{"formula": "LiTaAl2", "sg": "No. 123", "xc": "r2SCAN meta-GGA", "atomic volume [Å³/atom]": 15}
{"formula": "LaSi2N3Cl2", "sg": "R32", "xc": "r2SCAN meta-GGA", "atomic volume [Å³/atom]": 18}
{"formula": "Ag3Al2O4", "sg": "No. 166", "xc": "r2SCAN meta-GGA", "atomic volume [Å³/atom]": 11}
{"formula": "Zr8Ge8Sb2AsTe5", "sg": "P1", "xc": "r2SCAN meta-GGA", "atomic volume [Å³/atom]": 21}
{"formula": "FeNi3", "sg": "No. 12", "xc": "r2SCAN meta-GGA", "atomic volume [Å³/atom]": 11, "measured": "FeNi3 (Pm-3m): volume = 11.14 Å³/atom (diffraction)"}
{"formula": "Cd2Zn2PSeSBr", "sg": "Pc", "xc": "r2SCAN meta-GGA", "atomic volume [Å³/atom]": 25}
{"formula": "Mo6Se7", "sg": "No. 146", "xc": "r2SCAN meta-GGA", "atomic volume [Å³/atom]": 23}
{"formula": "NbCl4", "sg": "No. 12", "xc": "r2SCAN+rVV10", "atomic volume [Å³/atom]": 24, "measured": "volume = 24.57 Å³/atom (diffraction)"}
{"formula": "YTh2GeSi4", "sg": "No. 38", "xc": "r2SCAN meta-GGA", "atomic volume [Å³/atom]": 22}
{"formula": "Al28SnC20", "sg": "No. 148", "xc": "r2SCAN meta-GGA", "atomic volume [Å³/atom]": 12}
{"formula": "LiTaO2", "sg": "P63/mmc", "xc": "r2SCAN+rVV10", "atomic volume [Å³/atom]": 9}
{"formula": "La4IrO7", "sg": "C2/m", "xc": "r2SCAN meta-GGA", "atomic volume [Å³/atom]": 16}
{"formula": "zircon ScVO4", "xc": "HSE06 hybrid DFT", "atomic volume [Å³/atom]": 12, "measured": "volume = 11.79 Å³/atom (296 K, diffraction)"}
{"formula": "Li2PbO3", "sg": "No. 12", "xc": "r2SCAN meta-GGA", "atomic volume [Å³/atom]": 11}
{"formula": "STAS (Sr3Al3TaSi2O14)", "xc": "r2SCAN+rVV10", "atomic volume [Å³/atom]": 13}
{"formula": "Ca2Si", "sg": "Fm-3m", "xc": "r2SCAN meta-GGA", "atomic volume [Å³/atom]": 31}
{"formula": "Ir10Au16Be14Zn4Al", "sg": "No. 87", "xc": "r2SCAN meta-GGA", "atomic volume [Å³/atom]": 13}
{"formula": "Fe2Pd", "sg": "Fd-3m", "xc": "r2SCAN meta-GGA", "atomic volume [Å³/atom]": 13}
{"formula": "BaSiF6", "sg": "No. 166", "xc": "r2SCAN+rVV10", "atomic volume [Å³/atom]": 13, "measured": "volume = 13.08 Å³/atom (diffraction)"}
{"formula": "CeGe24Si11O72", "sg": "No. 3", "xc": "r2SCAN meta-GGA", "atomic volume [Å³/atom]": 15}
{"formula": "Sc2Te2Se", "sg": "Fddd", "xc": "r2SCAN meta-GGA", "atomic volume [Å³/atom]": 28}
{"formula": "SrLaInSeS3", "sg": "No. 62", "xc": "r2SCAN+rVV10", "atomic volume [Å³/atom]": 25}
{"formula": "NaSiO(OH)3", "sg": "No. 148", "xc": "r2SCAN+rVV10", "atomic volume [Å³/atom]": 10}
{"formula": "Er2OsPt", "sg": "No. 225", "xc": "r2SCAN meta-GGA", "atomic volume [Å³/atom]": 19}